Compound & Symmetry & System & Functional & Result & observed \\
\hline
tetragonal Ge$_3$Nb$_4$Ta & No. 140 & - & r²SCAN & cell parameter a 10.16 angstrom; c-axis length 5.160 angstrom; crystal density 9.601 g/cm3; avg. NN distance r$_{NN}$ 2.669 angstrom; shortest interatomic distance 2.580 angstrom & - \\
tetragonal C$_5$Hf$_3$Zr$_2$ & No. 139 & - & r²SCAN & cell parameter a 3.302 angstrom; c-axis length 23.34 angstrom & - \\
monoclinic S$_3$SeSnZr & No. 8 & Br dopant on a S site (site 4 of 6), 16.7% Br doping & r2SCAN+D3(BJ) & cell parameter a 25.10 angstrom; b-axis length 3.733 angstrom; c-axis length 6.603 angstrom; average distance from the dopant site to its 3 nearest neighbors 2.891 angstrom; volume change per atom 4.040 % & - \\
monoclinic Mn$_2$NPd & No. 12 & O dopant on a N site, 1 out of 8 & PBEsol & cell parameter a 4.848 angstrom; b-axis length 2.816 angstrom; c-axis length 6.709 angstrom; average distance from the dopant site to its 6 nearest neighbors 2.054 angstrom; volume change per atom 0.999 % & - \\
hexagonal Cl$_3$La$_4$NS$_3$ & No. 186 & P dopant on a N site, 1 out of 4 & r²SCAN & cell parameter a 9.569 angstrom; c-axis length 7.093 angstrom; average distance from the dopant site to its 4 nearest neighbors 2.644 angstrom; volume change per atom 3.314 % & - \\
monoclinic As$_3$CuGe$_2$ & No. 9 & Si dopant on a Ge site (site 1 of 2), 1 out of 12 & r²SCAN & cell parameter a 6.832 angstrom; b-axis length 11.88 angstrom; c-axis length 6.846 angstrom; average distance from the dopant site to its 4 nearest neighbors 2.397 angstrom; volume change per atom -0.518 % & - \\
orthorhombic AsBi$_3$Sc$_4$ & No. 65 & - & r²SCAN & cell parameter a 8.347 angstrom; b-axis length 11.76 angstrom; c-axis length 4.140 angstrom & - \\
hexagonal N$_5$Nb$_3$V$_2$ & No. 187 & - & r²SCAN & cell parameter a 2.878 angstrom; c-axis length 13.90 angstrom & - \\
nickel dioxide (NiO$_2$) & - & S dopant on an O site in a sheet, 1 out of 24 & r²SCAN & cell parameter a 2.789 angstrom; thickness excluding van der Waals radii 2.450 angstrom; average distance from the dopant site to its 3 nearest neighbors 2.178 angstrom; relative variation of the area per atom 1.139 % & - \\
trigonal Bi$_3$SeTe$_2$ & No. 164 & - & r2SCAN+rVV10 & cell parameter a 4.351 angstrom; c-axis length 24.31 angstrom & - \\
Ag10In3SnSb2 & Pm & - & r²SCAN & cell parameter a 8.507 angstrom; b-axis length 4.288 angstrom; c-axis length 9.266 angstrom & - \\
SbSBr & Pnma & - & r2SCAN+D3(BJ) & cell parameter a 8.345 angstrom; b-axis length 3.948 angstrom; c-axis length 9.794 angstrom & a = 8.26, b = 3.97, c = 9.79 Å (diffraction, on the paper's own axes) \\